How well do first-principles methods describe EuIr2B2 (Fddd)?

Volume
- calculated, PBE+U: 15.4 Å³/atom
- calculated, r²SCAN: 15.02 Å³/atom
- calculated, GGA-PBE: 15.18 Å³/atom
- lab: 14.99 Å³/atom (diffraction)